DFT results

Task: estimate the GGA-PBEsol result for Al7 As2 Sb5 (#160) (uniaxial strain ε = -2% along [11-20]).
Answer: frequency of the lowest Γ-point optical mode (negative values denote imaginary frequencies) 29.95 cm-1

Q: What does GGA-PBEsol give for half-Heusler ZrNiGe (#216)?
A: The directionally averaged hole effective mass (harmonic mean) is 0.597 m_0, the shear modulus (VRH average) is 86.36 GPa, the Young's modulus E in the Hill approximation is 217.9 GPa, the second-order elastic constant C<sub>11</sub> is 268.9 GPa and the second-order elastic constant C<sub>12</sub> is 93.77 GPa.

In the lab, Bi (R-3m) shows a volume of 34.99 Å³/atom (4 K, diffraction).
Q: What does PET-OMat-S (machine-learned potential) give for α-Bi?
A: The mean atomic volume is 36.7 Å³/atom.

When WSi2 (I4/mmm) is measured, the highest zone-centre phonon is 450 cm⁻¹ (film, Raman scattering).
Q: What does r²SCAN give for hexagonal WSi2 (P6222) (+1.6% uniaxial strain along [11-20]) (remark: without LO-TO splitting)?
A: The ω<sub>max</sub>(Γ) is 424 cm-1.

Q: What does MS1 give for C1 Hf1 N3 Ti3 (#99)?
A: The DOS within ~0.2 eV of E<sub>F</sub> is 0.357 states/eV per atom.

Q: What does r²SCAN give for Ag2 Ir1 Mg6 (#164) (at the lattice parameters of Mg<sub>6</sub>IrRh<sub>2</sub>)?
A: The ρ<sub>ab</sub> (phonon-limited, 300 K) is 5.924 micro-ohm cm, the 300 K lattice-scattering resistivity along c is 7.518 micro-ohm cm, the λ is 0.221 and the 300 K electron mean free path is 19.75 nm.

Task: estimate the r²SCAN result for Fe3 V1 Zr2 (#166) (at 16 gigapascals) (remark: doubtful).
Answer: mean atomic volume 13.8 Å³/atom

Task: estimate the vdW-DF-cx result for GaBNP (P3m1) (-1.5% biaxial strain in the (10-10) plane).
Answer: strain-induced change in total energy 7.001 meV/atom and mean biaxial stress (tension positive) -6.368 GPa

Task: estimate the r²SCAN result for Ti2C (Fd-3m).
Answer: ρ(300 K) 27.6 micro-ohm cm

When Ni (Fm-3m) is measured, the volume is 10.94 Å³/atom (diffraction).
Task: estimate the optB86b-vdW result for hcp Ni.
Answer: mean atomic volume 10.6 Å³/atom

Task: estimate the HSE06 result for Bi1 Lu2 O8 Sb1 (#5).
Answer: highest Γ-point phonon frequency of the simulation cell 726.1 cm-1 and ΔE<sub>mix</sub> vs. C2/c LuBiO<sub>4</sub> and C2/c LuSbO<sub>4</sub> 6.842 meV/atom

Task: estimate the MACE-MPA-0 (machine-learned potential) result for Al1 Ga2 Mo3 Sb3 (#42).
Answer: shear modulus (VRH average) 82.50 GPa, Young's modulus E in the Hill approximation 207.3 GPa, highest Γ-point phonon frequency of the simulation cell 277.0 cm-1, ΔE<sub>mix</sub> vs. I4mm MoAlSb and I4mm MoGaSb -2.040 meV/atom, Poisson's ratio from the Hill-averaged bulk and shear moduli 0.256 and polycrystalline P-wave velocity 5.377 km/s

Q: What does GGA-PBEsol give for Cu1 Mg5 Y1 (#123) (remark: without LO-TO splitting)?
A: The ω<sub>max</sub>(Γ) is 256 cm-1.

Task: estimate the r2SCAN+D3(BJ) result for Y3Sc2Al2N7 (I4/mmm).
Answer: calculated bandgap energy 0.53 eV

Task: estimate the r2SCAN+D3(BJ) result for Ge1 S3 Sn1 Te1 (#156) (biaxially strained by -1.5% in the (0001) plane).
Answer: mean atomic volume 22.6 Å³/atom

Q: What does SevenNet-0 (machine-learned potential) give for full-Heusler VRu<sub>2</sub>Si (at 5 gigapascals) (remark: not the ground state)?
A: The frequency of the lowest Γ-point optical mode (negative values denote imaginary frequencies) is 77.34 cm-1.

Q: What does TM give for Al1 Zn3 (#139)?
A: The mean atomic volume is 14.5 Å³/atom.

Q: What does GGA-PBEsol give for Al1 Pt1 Sr2 (#38) (remark: without LO-TO splitting)?
A: The ω<sub>max</sub>(Γ) is 311 cm-1.

Task: estimate the GGA-PBEsol result for Ag1 As1 In2 Te2 (#119).
Answer: frequency of the lowest Γ-point optical mode (negative values denote imaginary frequencies) 29.71 cm-1

Q: What does HSE06+D3 give for SiH3I (Cmc21) (at 4 GPa)?
A: The b is 5.118 Å, the lattice constant c is 9.288 Å, the calculated density is 3.408 g/cm^3, the avg. NN distance r<sub>NN</sub> is 1.664 Å and the ⟨d<sub>NN</sub>⟩ (I site, 4-fold coordination) is 2.698 Å.

Q: What does vdW-DF2 give for KFe2IO6 (R3)?
A: The net magnetic moment μ is 0.00 μB per atom.

Task: estimate the DSH+SOC result for Au1 Ba2 Cl1 O2 (#166) (biaxially strained by +1% in the (11-20) plane).
Answer: calculated lowest direct band-gap energy E<sub>dir</sub> 5.026 eV

Task: estimate the HSE06 result for K2 Li2 Se1 Te1 (#99).
Answer: calculated bandgap energy 3.24 eV

Task: estimate the HSE06 result for K2PbSTe (P21/m) (+1.2% shear strain between [100] and [010]).
Answer: calculated bandgap energy 1.66 eV